{"compound": "potassium lead oxide K4PbO4", "space_group": "P-1", "system": "under an applied pressure of 1.5 GPa", "method": "PET-OMAD-S (machine-learned potential)", "volume [Å³ per atom]": 19.8, "experimental value": "K4PbO4 (P-1) at ambient pressure: volume 20.79 Å³/atom (diffraction)"}
{"compound": "lithium scandium sulfide LiScS2", "space_group": "R3m", "method": "DFT (PBE)", "volume [Å³ per atom]": 23.4}
{"compound": "TaW2Nb intermetallic", "space_group": "Pmmm", "method": "PET-MAD-S 1.6 (machine-learned potential)", "volume [Å³ per atom]": 16.9}
{"compound": "zinc blende AgCl", "system": "under uniaxial strain of +2% in the [110] direction", "method": "PET-OMAD-S (machine-learned potential)", "volume [Å³ per atom]": 25.5, "experimental value": "unstrained AgCl (Fm-3m): volume 21.33 Å³/atom (diffraction)"}
{"compound": "AsGaInP", "space_group": "Cm", "method": "revPBE+D3(BJ)", "volume [Å³ per atom]": 23.8}
{"compound": "Chevrel-phase LiMo6Se8", "space_group": "R-3", "system": "-4.5% biaxial strain in the (0001) plane", "method": "GFN1-xTB (tight binding)", "volume [Å³ per atom]": 19.4}
{"compound": "tantalum niobium carbide TaNbC2", "space_group": "R-3m", "system": "biaxially strained by -1.5% in the (0001) plane", "method": "r2SCAN+D3(BJ)", "volume [Å³ per atom]": 10.9}
{"compound": "magnesium mercury selenide MgHg4Se5", "space_group": "I-4m2", "method": "DFT (PBE)", "volume [Å³ per atom]": 30.3}
{"compound": "CdCsF2I", "space_group": "Pmmm", "system": "biaxially strained by -1% in the (001) plane", "method": "PET-OMat-S (machine-learned potential)", "volume [Å³ per atom]": 27.6}
{"compound": "TiV2 intermetallic", "space_group": "Fd-3m", "system": "under uniaxial strain of -1.5% in the [111] direction", "method": "DFT (PBEsol)", "volume [Å³ per atom]": 14.4}
{"compound": "w-BN", "space_group": "P63mc", "system": "+1.5% biaxial strain in the (0001) plane", "method": "r2SCAN meta-GGA", "volume [Å³ per atom]": 6.1, "experimental value": "unstrained BN (F-43m): volume 5.91 Å³/atom (diffraction)"}
{"compound": "rock salt AsGa", "space_group": "Fm-3m", "method": "MS2", "volume [Å³ per atom]": 18.3, "experimental value": "AsGa (F-43m): volume 22.59 Å³/atom (diffraction)"}
{"compound": "Ga2In2SSe3", "space_group": "P3m1", "system": "biaxially strained by -2% in the (0001) plane", "method": "PET-MAD-S 1.6+D3(BJ) (machine-learned potential)", "volume [Å³ per atom]": 25.2}
{"compound": "C2SiW", "space_group": "R3m", "method": "DFT (PBEsol)", "volume [Å³ per atom]": 11.5}
{"compound": "GaBi intermetallic", "space_group": "Pm-3m", "method": "r2SCAN meta-GGA", "volume [Å³ per atom]": 25.2}
{"compound": "sodium chromium nitride NaCrN2", "space_group": "I-42d", "method": "DFT (PBE)", "volume [Å³ per atom]": 13.5}